Simulation summary

PBE gives zinc-blende SiGe (space group F-43m, #216) (biaxially strained by +1.2% in the (110) plane) (remark: without LO-TO splitting) a highest zone-center phonon frequency of 397 cm⁻¹. In the lab, Si0.5Ge0.5 (diamond-type random alloy, Fd-3m) shows a highest zone-centre phonon of 490 cm⁻¹ (film, 300 K, Raman scattering).
PBEsol predicts that hcp Mg (space group P63/mmc) (+1% biaxial strain in the (0001) plane) (remark: without LO-TO splitting) has a highest zone-center phonon frequency of 260 cm⁻¹. When unstrained Mg (hcp, P63/mmc) is measured, the highest zone-centre phonon is 7.23 THz (290 K, Γ3+ mode, from force-constant fit to measured phonon data).